Simulation summary

indium antimonide, (110)-oriented film, ~12 Å thick, outermost Sb replaced by P
functional: DFT-PBEsol
VBM depth below vacuum: 4.74 eV

rutile titanium dioxide, (100) surface plane, d<sub>slab</sub> = 4.6 Å
functional: DFT-PBEsol
VBM depth below vacuum: 8.02 eV
expt.: TiO2 (P42/mnm): ionisation energy 8.2 eV ((110) face)

orthorhombic zinc germanium nitride (space group #33), (100) surface plane, d<sub>slab</sub> = 13.8 Å
functional: PBE+D3(BJ)
VBM depth below vacuum: 5.45 eV

Sc<sub>2</sub>BiO<sub>4</sub>Br, (101)-oriented film, thickness ≈ 7 Å, indices referred to the ordered cell, Se substituted for the outermost O
functional: DFT-r2SCAN
VBM depth below vacuum: 6.52 eV

β-Ge3N4 (space group P63/m), (0001) surface, 4.6 Å film
functional: DFT-PBE
VBM depth below vacuum: 5.96 eV

monoclinic MoSSe (space group #8), two-dimensional structure, number of layers: 4
functional: DFT (LDA)
remark: doubtful
VBM depth below vacuum: 5.38 eV

orthorhombic PbSnS<sub>2</sub> (space group #38), (010) surface plane, d<sub>slab</sub> = 10.2 Å
functional: rVV10
VBM depth below vacuum: 5.05 eV

rhombohedral CdZnTe<sub>2</sub> (space group #160), (11-20) surface plane, d<sub>slab</sub> = 4.5 Å
functional: DFT-PBE
VBM depth below vacuum: 5.44 eV

monoclinic niobium oxide diiodide (space group #5), two-dimensional structure, number of layers: 2
functional: PBE+D3(BJ)
VBM depth below vacuum: 5.22 eV

monoclinic HfTiGe<sub>2</sub>Te<sub>8</sub> (space group #8), two-dimensional structure, number of layers: 2
functional: r²SCAN+rVV10
VBM depth below vacuum: 4.88 eV

rhombohedral PbCdSeTe (space group #160), (11-20) surface plane, d<sub>slab</sub> = 8.7 Å
functional: HSE06@PBE
VBM depth below vacuum: 5.49 eV

trigonal In<sub>3</sub>NAs<sub>2</sub> (space group #156), (11-20) surface plane, d<sub>slab</sub> = 8.1 Å
functional: DFT-PBE
VBM depth below vacuum: 4.98 eV

rhombohedral InAlPAs (space group #160), (11-20) surface plane, d<sub>slab</sub> = 8.2 Å
functional: DFT-PBEsol
VBM depth below vacuum: 5.34 eV

Al2TeSe, sheet
functional: DFT-PBEsol
remark: doubtful
VBM depth below vacuum: 5.22 eV

monoclinic Ga<sub>2</sub>Al<sub>3</sub>P<sub>2</sub>As<sub>3</sub> (space group #8), (010) surface plane, d<sub>slab</sub> = 7.9 Å
functional: DFT-PBEsol
VBM depth below vacuum: 5.38 eV

trigonal TaWN<sub>2</sub> (space group #156), (11-20) surface plane, d<sub>slab</sub> = 6.1 Å
functional: DFT-PBEsol
VBM depth below vacuum: 3.96 eV

rhombohedral GeSb<sub>2</sub>Se<sub>4</sub> (space group #166), (11-20) surface plane, d<sub>slab</sub> = 3.8 Å
functional: DFT-PBEsol
VBM depth below vacuum: 5.23 eV

CuPt-ordered InGaSb<sub>2</sub> (space group #160), (11-20) surface plane, d<sub>slab</sub> = 9.1 Å
functional: AM05
VBM depth below vacuum: 4.45 eV

tetragonal Hf<sub>2</sub>N<sub>2</sub>O (space group #139), (101) surface plane, d<sub>slab</sub> = 7.4 Å
functional: DFT-PBEsol
VBM depth below vacuum: 5.06 eV

monoclinic InGaO<sub>3</sub>, (001) surface plane, d<sub>slab</sub> = 17.7 Å
functional: rev-vdW-DF2
VBM depth below vacuum: 6.75 eV

ferroelectric sodium nitrite, (110) surface plane, d<sub>slab</sub> = 8.9 Å
functional: DFT-PBEsol
VBM depth below vacuum: 5.64 eV

monoclinic CdZnSe<sub>2</sub> (space group #8), (010) surface plane, d<sub>slab</sub> = 10.3 Å
functional: DFT-HSE06
VBM depth below vacuum: 6.31 eV

monoclinic Bi<sub>4</sub>S<sub>3</sub>Te<sub>3</sub> (space group #8), two-dimensional structure, number of layers: 2
functional: optB86b-vdW
remark: doubtful
VBM depth below vacuum: 4.84 eV

trigonal Al<sub>4</sub>PAs<sub>2</sub>Sb (space group #156), (11-20) surface plane, d<sub>slab</sub> = 8.2 Å
functional: DFT-PBE
VBM depth below vacuum: 5.18 eV